First-principles data

β-magnesium orthosilicate was studied in HSE06+BSE, where its reflectance at 589 nm equals 7.233 % and its refractive index at 589 nm equals 1.736. When Mg2SiO4 (Imma) is measured, the refractive index is 1.702 (beta, mean index of birefringent phase).

Within BEEF-vdW, Ti₈CoZn₃ (P4/mmm) is found to have a density of states within about 0.4 eV of the Fermi level of 0.898 states/eV per atom, a spin polarisation near the Fermi level of -0.18 % and a largest spin moment on one atom of 0.625 μB.

Within PBEsol, HfTi₅Si₄ (P4/m) is found to have a volume of 15.3 Å³ per atom.

Ru₄NiCu₃Al₈ (Amm2) was studied in PET-OMat-S (machine-learned potential), where its bulk modulus equals 155 GPa.

Ge₂Sn₃ZnO₆ (P4mm) was studied in EV93, where its calculated smallest direct gap equals 1.348 eV.

C₄H₇I₂NS₂ (Cc) was studied in PBEsol+D3, where its volume equals 13.9 Å³ per atom. When it is measured, the volume is 15.58 Å³/atom (293 K, diffraction).

Within r2SCANh, Ba₃MgTa₂Se₉ (P-3m1) is found to have a calculated band gap of 0.66 eV.

Within rVV10, SnGeTe3 (P-31m) is found to have a calculated band gap of 0.00 eV.

CdSnBe₂Te₄ (C2) was studied in PET-MAD-S 1.6 (machine-learned potential) (remark: without LO-TO splitting), where its top optical phonon equals 454 cm⁻¹.

In₃Ga₅Sb₅As₃ (Pmm2) ((100) plane strained biaxially by +0.5%) was studied in PET-MAD-S 1.6 (machine-learned potential), where its volume equals 28.9 Å³ per atom.

Within AM05, La3RuSn (Pm-3m) is found to have a density of states within about 0.2 eV of the Fermi level of 0.594 states/eV per atom.

Within HSE06, W3Au (Pm-3n) (+1.6% uniaxial strain along [111], other dimensions held) is found to have a calculated band gap of 0.00 eV.

Within HSE06, CaZrSeO₆ (P312) is found to have a lattice constant a of 5.199 Å, a lattice constant c of 4.959 Å, a density of 4.380 g/cm³, a mean distance to the nearest neighbour of 1.897 Å, a shortest distance from O to its first shell of neighbours of 1.795 Å and a longest distance from O to its first shell of neighbours of 1.795 Å.

Pb2RuBiO6 (Fm-3m) was studied in r2SCAN, where its calculated band gap equals 0.15 eV.

SrMg₄Ag₅ (P4/mmm) was studied in PET-OMat-S (machine-learned potential), where its volume equals 20.6 Å³ per atom.

Within LDA, NiSbO₂ (C222₁) (ferromagnetic configuration) is found to have a calculated band gap of 0.00 eV.